Q: What does PBE give for CoCuAl3 (space group I4mm, tetragonal)?
A: The average volume per atom is 13.3 Å³/atom.

Q: What does SevenNet-l3i5 (machine-learned potential) give for CrFe2 (space group Fmmm, orthorhombic) (remark: doubtful: it relaxed to a cell whose proportions differ from the given one's by over 8%)?
A: The average volume per atom is 11.2 Å³/atom.

Q: What does PET-OMAD-S (machine-learned potential) give for Sn6SiC5 (space group Cm, monoclinic)?
A: The average volume per atom is 18.1 Å³/atom.

Q: What does PBE give for CoCu3SnP10 (space group R3m)?
A: The average volume per atom is 18.0 Å³/atom.

Q: What does PBE+D3(BJ) give for Sb8Te9 (space group R-3m, rhombohedral) (+1% uniaxial strain along [11-20])?
A: The average volume per atom is 31.4 Å³/atom.
When unstrained Sb8Te9 (R-3m) is measured, the volume is 31.85 Å³/atom (293 K, diffraction).

Q: What does GFN1-xTB (tight binding) give for ordered Si2.5Ge0.5N4 (space group Cc, monoclinic) (-1% biaxial strain in the (001) plane)?
A: The average volume per atom is 11.5 Å³/atom.

Q: What does PBE give for Zr2CSi (space group Pmmn, orthorhombic) (at 1.5 GPa)?
A: The average volume per atom is 16.0 Å³/atom.

Task: estimate the r2SCAN+D4 result for ordered HgSe0.75S0.25 (space group P-43m, cubic).
Answer: average volume per atom 28.4 Å³/atom

Task: estimate the r2SCAN+D3(BJ) result for ZrMoS4 (space group P-6m2, hexagonal).
Answer: average volume per atom 20.0 Å³/atom

Q: What does PBEsol give for CrTaO4 (space group I4_1md, tetragonal) (+2.4% biaxial strain in the (110) plane)?
A: The average volume per atom is 10.9 Å³/atom.

Task: estimate the PBEsol result for Sr2LaRuO6 (space group R-3, rhombohedral) (remark: not the ground state).
Answer: average volume per atom 14.5 Å³/atom

Q: What does PBEsol give for M'-GdTaO4 (+4.5% biaxial strain in the (100) plane)?
A: The average volume per atom is 13.2 Å³/atom.
When unstrained GdTaO4 (P2/c) is measured, the volume is 12.61 Å³/atom (diffraction).

Q: What does PBEsol give for B2 MgY (space group Pm-3m, cubic)?
A: The average volume per atom is 26.5 Å³/atom.
Experimentally, MgY (Pm-3m) has a volume of 27.65 Å³/atom (diffraction).

Task: estimate the PBEsol result for Ba2PCl (space group R-3m) (+3% biaxial strain in the (10-10) plane).
Answer: average volume per atom 35.2 Å³/atom
In the lab, unstrained Ba2PCl (R-3m) shows a volume of 35.15 Å³/atom (diffraction).

Q: What does PET-OMAD-S+D3(BJ) (machine-learned potential) give for InGa7Se7S (space group P3m1, trigonal)?
A: The average volume per atom is 23.1 Å³/atom.

Task: estimate the PBEsol result for fcc Cu (at 4 GPa).
Answer: average volume per atom 11.1 Å³/atom
Experimentally, Cu (Fm-3m) at ambient pressure has a volume of 11.81 Å³/atom (diffraction).

Task: estimate the PET-OMat-S (machine-learned potential) result for CuTe (space group P6_3mc, hexagonal).
Answer: average volume per atom 25.4 Å³/atom
In experiments on CuTe (Pmmn), the volume is 21.37 Å³/atom (diffraction).

Q: What does LDA give for SnGe2SiO8 (space group Cmmm, orthorhombic) (-1% uniaxial strain along [100])?
A: The average volume per atom is 9.5 Å³/atom.

Q: What does PBE give for TiMoRu2Si2 (space group Pmc21)?
A: The average volume per atom is 14.4 Å³/atom.

Task: estimate the LDA result for GaBN2 (space group P-62m, hexagonal) (at 1 GPa).
Answer: average volume per atom 10.6 Å³/atom

Q: What does LDA give for Ni3S2 (space group R32, rhombohedral) (+2.4% biaxial strain in the (11-20) plane)?
A: The average volume per atom is 12.7 Å³/atom.
Experiment gives unstrained Ni3S2 (R32) a volume of 13.60 Å³/atom (diffraction).

Task: estimate the PBEsol result for Pb2MgSe2Te (space group P-3m1, trigonal) (+0.8% uniaxial strain along [0001]).
Answer: average volume per atom 27.3 Å³/atom

Task: estimate the PET-OMAD-S (machine-learned potential) result for RuCoIr2Si8 (space group P2/m, monoclinic) (+1.5% uniaxial strain along [010]).
Answer: average volume per atom 14.5 Å³/atom

Task: estimate the SevenNet-0 (machine-learned potential) result for WMoO6 (space group Pmm2) (-1.5% biaxial strain in the (001) plane).
Answer: average volume per atom 14.4 Å³/atom